Simulation summary

compound	space group	theory	remark	highest optical phonon frequency at Γ [cm-1]	experiment
rock-salt NaCl	#225	vdW-DF-cx	without LO-TO splitting	170	NaCl (Fm-3m): highest zone-centre phonon = 164 cm⁻¹ (film, far-infrared transmission)
rock-salt EuS	Fm-3m	BEEF-vdW	without LO-TO splitting	177	zone-centre TO phonon = 178 cm⁻¹ (300 K)
layered perovskite Sr2TiO4	-	revPBE+D3	without LO-TO splitting	551	highest zone-centre phonon = 578 cm⁻¹ (powder, Raman)
CsCl-type TlCl	-	HSE06	without LO-TO splitting	22	zone-centre TO phonon = 63 cm⁻¹ (infrared reflectivity oscillator fit)